Calculated properties

formula; symmetry; system; functional; result; measured
Ag1 Ca1 O4 P1; Cmcm, no. 63; -; DFT-r2SCAN; volume 12.8 Å³ per atom; -
B1 In1 O3; P6₃22, no. 182; -; DFT-r2SCAN; formation energy -2.24 eV per atom; -
sulvanite-type Cu₃TaS₄; P4̄3m, no. 215; carriers: holes; HSE06 with spin-orbit coupling where it matters, at 300 K; density-of-states mass of the holes in HSE06 1.27 mₑ; -
double perovskite NaSm₂IrO₆; -; -; DFT-r2SCAN; volume 12.6 Å³ per atom; volume = 12.66 Å³/atom (294 K, diffraction)
Ni3Mn3(AsO4)4; R32; -; r²SCAN+U; formation energy -1.59 eV per atom; -
Ni1 Te8 Ti4; P3m1, no. 156; -; DFT-r2SCAN; volume 26.0 Å³ per atom; -
N2 Ti3 Zn2(0001) surface; P3̄m1, no. 164; -; DFT-r2SCAN; work function 4.43 eV; -
Cr2 La3 O12 Ru2 Sr1; P1, no. 1; -; DFT-r2SCAN; bulk modulus 185 GPa; -